First-principles data

compound  space group  case  measured  functional  result
Mg$_{4}$Ni$_{2}$PdCu intermetallic  #12  -  -  EAM (force field)  mean atomic volume 17.2 Å^3/atom
TiO$_{2}$ (titanium oxide)  #62  (001) slab, 13.6 Å slab  TiO2 (P42/mnm): ionisation energy = 7.36 eV (single crystal, (001) face, photoelectron spectroscopy)  HSEsol  VBM depth below vacuum 7.67 eV